PdTe2, sheet, -2% biaxial strain in its plane; GLLB-SC; conduction-band effective mass: 1.13 m0
ReSTe in P3m1, No. 156; PBE+D3(BJ); calculated band gap Eg: 0.00 eV
wurtzite zinc selenide; PBE+D3(BJ); mean atomic volume: 22.7 A^3/atom [experiment: volume 22.39 Å³/atom (diffraction)]
Nb3Co2Si in Fd-3m; PBE; largest atomic spin magnetic moment: 0.030 Bohr magnetons
Ga5AlN6 in Cm, No. 8, under uniaxial strain of -3.6% in the [010] direction; LDA; conduction-band effective mass: 0.20 m0
Ag2I3 in R-3c, at 4.5 GPa; GFN1-xTB (tight binding); mean density of states in a window of roughly ±0.2 eV centred on EF: 0.782 states/eV per atom
Rb3TiF7 in P4/mbm, No. 127, under biaxial strain of -0.5% in the (001) plane; PBE; unit cell dimension a: 8.256 Å; unit cell dimension c: 6.068 Å; density: 3.511 g/cc; average nearest-neighbor distance ⟨dNN⟩: 2.264 Å; d_min(Rb–first shell): 2.824 Å; longest Rb bond length in the first coordination shell: 3.096 Å [experiment: unstrained Rb3TiF7 (P4/mbm): a = 8.202, c = 5.979 Å (diffraction); unstrained Rb3TiF7 (phase not stated): density 3.63 g/cm³]
SrAl2Ge2 in P-3m1, No. 164; r2SCAN; mean density of states in a window of roughly ±0.2 eV centred on EF: 0.062 states/eV per atom